Calculated properties

Task: estimate the MACE-MPA-0+D3(BJ) (machine-learned potential) result for PbSrHf2O6 in Pmm2.
Answer: V/N 14.2 Å^3/atom

Q: What does DFT-r2SCAN give for MgZnSi2O6 in C2/c?
A: The V/N is 10.9 Å^3/atom.

Task: estimate the MACE-MPA-0 (machine-learned potential) result for Ru3C in Cmcm (at 6 GPa).
Answer: V/N 11.6 Å^3/atom

Q: What does PBE+D3 give for AuLiBrI in #156?
A: The V/N is 27.2 Å^3/atom.

Task: estimate the DFT-PBE result for AgAlSeS in #24 ((001)-plane biaxial strain: -2%).
Answer: V/N 23.0 Å^3/atom

Q: What does DFT-PBEsol give for AgGaOS in #156 (P = 7.5 GPa)?
A: The V/N is 15.1 Å^3/atom.

Task: estimate the SevenNet-l3i5 (machine-learned potential) result for GdY2O4Cl in P4/mmm (at 3 GPa).
Answer: V/N 16.9 Å^3/atom

Task: estimate the PBE+U result for the Gd-Ir-Au compound Gd3Ir7Au2 in #166.
Answer: V/N 18.6 Å^3/atom

Q: What does DFT-PBE give for Cr5BSi3 in #193?
A: The V/N is 11.1 Å^3/atom.

Q: What does GFN1-xTB (tight binding) give for indium aluminum phosphide (In4AlP5) in #160?
A: The V/N is 25.4 Å^3/atom.

Task: estimate the CHGNet 0.3.0 (machine-learned potential) result for strontium hafnium zirconium oxide (Sr3HfZr2O9) in #123.
Answer: V/N 14.6 Å^3/atom

Task: estimate the DFT-PBEsol result for LiSbCr4O8 in #44.
Answer: V/N 10.8 Å^3/atom

Q: What does CHGNet 0.3.0 (machine-learned potential) give for indium antimonide?
A: The V/N is 36.7 Å^3/atom.
Measurements on InSb (F-43m) find a volume of 34.12 Å³/atom (diffraction).

Task: estimate the PET-MAD-S 1.6+D3(BJ) (machine-learned potential) result for BaLa2TiO6 in R32 (at 8 GPa).
Answer: V/N 15.9 Å^3/atom

Task: estimate the optB88-vdW result for carbon in #166 (starting from R-3m structure 2).
Answer: V/N 8.9 Å^3/atom
Measurements on C (Fd-3m) find a volume of 5.67 Å³/atom (293 K, diffraction).

Task: estimate the PBE+U result for TlTiV2F10 in Fdd2.
Answer: V/N 15.6 Å^3/atom

Task: estimate the PET-OMat-S (machine-learned potential) result for hafnium vanadium silicide (HfV3Si8) in #38 (ε_[001] = +0.75%, uniaxial).
Answer: V/N 14.0 Å^3/atom

Q: What does DFT-PBE give for the Ru-Co-Ni compound RuCoNi2 in #9?
A: The V/N is 11.7 Å^3/atom.

Task: estimate the DFT-PBEsol result for the Li-Hg-Ga-Bi compound LiHg3Ga3Bi in #99.
Answer: V/N 21.4 Å^3/atom

Task: estimate the DFT-PBE result for beta-silicon nitride (ε_[0001] = +2.4%, uniaxial).
Answer: V/N 10.8 Å^3/atom
In the lab, unstrained Si3N4 (P63/m) shows a volume of 10.40 Å³/atom (295 K, diffraction).

Q: What does DFT (LDA) give for the Ta-Ti-Ru compound TaTiRu2 in #123 ((100)-plane biaxial strain: +3%)?
A: The V/N is 15.0 Å^3/atom.

Q: What does PET-MAD-S 1.6 (machine-learned potential) give for BaAlSiH in #156 ((0001)-plane biaxial strain: +1%)?
A: The V/N is 21.4 Å^3/atom.

Q: What does MACE-MPA-0 (machine-learned potential) give for B2 TiPt?
A: The V/N is 16.1 Å^3/atom.
In experiments on it, the volume is 16.26 Å³/atom (diffraction).

Task: estimate the optB88-vdW result for MoWTe4 in P-6m2.
Answer: V/N 27.4 Å^3/atom